crystal  symmetry  system  measured  method  remark  volume [Å³ per atom]
AlMo$_6$Nb  #123  +4.5% (001) biaxial strain  -  DFT-PBEsol  -  16.2
AgO$_6$Sr$_2$W  #12  +3.6% uniaxial strain parallel to [001]  -  PET-MAD-S 1.6 (machine-learned potential)  -  13.7
AgAl$_2$Co  #225  P = 10 GPa  -  AM05  -  12.7
CoFe$_3$Pt$_4$  #139  -  -  PET-OMat-S (machine-learned potential)  not the ground state  13.8
Ge$_3$TaTiV  #44  -  -  PET-OMat-S (machine-learned potential)  -  17.2
AlAuSe$_2$  #122  -  -  DFT (r2SCAN)  -  24.2
ordered Hg$_{0.4}$Cd$_{0.6}$Te  #160  -  -  PET-MAD-S 1.6 (machine-learned potential)  -  35.3
hexagonal Co2Ge  P63/mmc  -  -  DFT-PBEsol  -  11.1
Ge$_4$S$_7$Sb$_2$  #166  -3% uniaxial strain parallel to [1-100]  -  r²SCAN+rVV10  -  21.0
Hf$_2$InSc$_4$Tl  #123  -0.75% (001) biaxial strain  -  DFT-PBEsol  -  22.0
naldrettite (Pd$_2$Sb)  -  -  -  HSEsol  -  16.8
Cs3ClBr2  P-3m1  -  -  DFT (LDA)  -  41.7
As$_3$BIn$_4$Sb$_2$  #8  -1% (001) biaxial strain  -  PET-MAD-S 1.6 (machine-learned potential)  -  26.8
S$_2$ScSr  #74  C2/m atomic arrangement  -  DFT-PBEsol  -  21.3
Sn2BiScSe5  Cmc21  -  -  DFT-PBEsol  -  27.3
PbSn2ZnTe4  Pmm2  at 0.5 GPa  -  DFT-PBEsol  -  29.5
AlBrS  #11  -  -  HSE06+D3  -  28.1
Co$_2$CuFeGe$_8$La$_4$  #8  -1.5% (001) biaxial strain  -  hybrid DFT (HSE06)  -  19.0
cotunnite-type cadmium difluoride  -  +3% (010) biaxial strain  unstrained CdF2 (Fm-3m): volume 13.03 Å³/atom (diffraction)  hybrid DFT (HSE06)  -  12.9
AlNi$_{12}$P$_3$  #123  P = 3 GPa  -  DFT-PBEsol  -  10.3
InSbH6  Fm-3m  -  -  PET-MAD-S 1.6 (machine-learned potential)  -  14.9
Ba$_3$CrN$_3$  #63  -  -  DFT-PBEsol  -  20.4
CdPb$_3$Te$_4$  #166  +1.2% (0001) biaxial strain  -  PET-MAD-S 1.6 (machine-learned potential)  -  33.6
H$_5$Rb$_4$Tl  #166  -  -  DFT (r2SCAN)  -  25.2